Simulation summary

| formula | space group | case | theory | remark | result | measured |
|---|---|---|---|---|---|---|
| tetragonal Sr5Cu2O8 | I4/mmm, No. 139 | (312) surface | r2SCAN+U | - | surface energy 1.03 J m⁻² | - |
| trigonal lanthanum orthotellurate | P321, No. 150 | - | DFT-HSE06 | - | calculated electronic band gap 4.73 eV | La2TeO6 (P212121): band gap = 4.3 eV (powder, diffuse reflectance) |
| trigonal BaCu2GeSe4 | P3121, No. 152 | - | DFT-r2SCAN | - | bulk modulus K 51 GPa | - |
| monoclinic GaZr4P2Te4 | P2/m, No. 10 | - | DFT-r2SCAN | - | Wulff-shape surface energy Σγ_hkl A_hkl/ΣA_hkl 0.28 J m⁻²; Wulff area ratio A_{hkl}/A_total for the dominant form 65 %; flatness of the Wulff polyhedron 3.77; degree of elongation of the equilibrium particle shape 1.05; sphericity of the equilibrium crystal shape 0.66; formation energy E_f of 5 nm NPs -1.066 eV atom⁻¹ | - |
| Mg5Zn14AlO(OH)20F19 | P1 | - | DFT-r2SCAN | - | self-trapping energy E_ST of a hole 1.44 eV; position of the hole polaron level relative to the valence band edge 2.99 eV | - |
| trigonal SrLu2Hf4S12 | P-31m, No. 162 | - | DFT-r2SCAN | - | ΔH_f -2.01 eV atom⁻¹ | - |
| orthorhombic Cs3NaAu | Cmcm, No. 63 | - | r2SCAN+rVV10 | the magnetic order is undecided | maximum local moment m_max 0.01 μB; magnetization 0.01 T; absolute spin polarisation at the Fermi level 1 % | - |
| trigonal Li13GaNb14O28 | P-3, No. 147 | - | DFT-r2SCAN | - | calculated electronic band gap 1.55 eV | - |
| orthorhombic vanadium(II) fluoride | Pnma, No. 62 | - | DFT-r2SCAN | - | magnetic moment per atom 0.00 μB per atom | - |
| hexagonal CaNiO3 | P6322, No. 182 | - | a learned potential, on slabs that it relaxed and DFT didn't | - | ⟨γ⟩_Wulff (MLIP-relaxed slabs, not DFT-relaxed) 1.11 J m⁻²; area fraction of the dominant facet family in the Wulff shape (MLIP-relaxed slabs, no DFT relaxation) 64 %; equilibrium crystal shape (ECS) flatness (slabs relaxed by ML potential, not DFT) 1; elongation of the equilibrium crystal shape from slabs relaxed with a machine-learned potential rather than DFT 1.91; ECS sphericity from MLFF-relaxed slabs without DFT relaxation 0.88 | - |
| CaMnO2 | R-3m | (10-14) surface | RPBE | relaxed again into space group P2/c, with a volume 13% larger than its try's | E_ad of O using RPBE 0.05 eV; CO adsorption energy (RPBE) -0.44 eV; RPBE ΔΔE_ads (O − CO) 0.49 eV | - |
| orthorhombic ScZr5ZnSb | Immm, No. 71 | - | DFT-r2SCAN | - | mean formation energy of a set of vacancies 1.70 eV | - |